Calculated properties

compound, symmetry, theory, remark, calculated bandgap [eV], experimental value
orthorhombic Bi₁₅PdV₁₆O₆₄, Imm2, HSE06, -, 2.01, -
tetragonal Tb₂PbTe, I4₁/amd, r2SCANh, 4f levels left out, 0.00, -
Pr3ErO6, Ia-3, HSE06, 4f levels left out, 4.69, -
hexagonal V₂GaN, P6₃/mmc, r2SCAN+rVV10, -, 0.00, -
triclinic Y₇TaSi₈O₂₈, P1, r²SCAN, -, 0.79, -
tetragonal zinc aluminum telluride (ZnAl₂Te₄), I4̄, r²SCAN, -, 2.16, -
cubic magnesium scandium sulfide (MgSc₂S₄), Fd3̄m, HSE06, -, 2.63, "band gap 3.0 eV (powder, 300 K, optical)"
chalcopyrite BeSnAs2, I-42d, QSGW, -, 1.69, -
monoclinic Ca₂Zr₃O₈, C2/m, r²SCAN, -, 4.32, -
tetragonal Sc₁₇Ru₉Hg₉, P4mm, MS2, -, 0.00, -
rhombohedral Cd₄ZnO₅, R3m, r2SCANh, -, 0.83, "Cd0.8Zn0.2O (alloy, Fm-3m): optical gap 2.52 eV (film, Optical gap)"
rhombohedral thallium(III) sulfide (Tl₂S₃), R3̄m, HSE06, -, 0.23, -